Computed values

Ta7Mo (C2/m, monoclinic), Hf on the Ta site (HfTa) (next to 8 Ta), 1-in-28 replacement / rMS-RPBEl (remark: doubtful: it includes the strain energy of another functional's geometry) / substitutional energy 0.43 eV
Zr8N3O2 (C2/m, monoclinic), Hf on the Zr site (HfZr) (next to 2 N and 2 O), 1-in-16 replacement / WC (remark: doubtful: it includes the strain energy of another functional's geometry) / substitutional energy 0.12 eV
zircon-type ScVO4, Ta on the Sc site (Ta_Sc), 1-in-6 replacement / r2SCANh / computed largest Eg near the Fermi energy 2.265 eV / computed HOMO-LUMO energy gap ΔEHL 1.016 eV / total magnetization of the cell 2 Bohr magnetons / largest local spin magnetic moment μ_spin 0.742 Bohr magnetons [experiment: undoped ScVO4 (I41/amd): optical gap = 3.49 eV (77 K, lowest band of the luminescence excitation spectrum)]
BeZn2STe2 (P63mc) / DFT (PBEsol) / formation energy from the elements -0.49 eV/atom
K4CdBr6 (R-3c), neutral Cu interstitial, 44-atom cell / DFT (PBEsol) (remark: doubtful: the moment doesn't fit the electron count, so bands are partly filled on this k-mesh) / total magnetization of the cell 0.750 Bohr magnetons / largest local spin magnetic moment μ_spin 0.275 Bohr magnetons
ZrZnInAl (Pmmm, orthorhombic), Pb on the In site (PbIn), 1-in-8 replacement / hybrid DFT (HSE06) / substitutional energy 0.94 eV
BaIr8P4 (P-1), S substituting for P, 1 in 8 / DFT (LDA) / electronic density of states near the Fermi level (within about 0.4 eV) 0.442 states/eV per atom
Pd8SbP2 (C2/m, monoclinic), (100) surface plane, 7.1 Å thin film / PET-OMAD-S (machine-learned potential) / E_surf 1.19 J m-2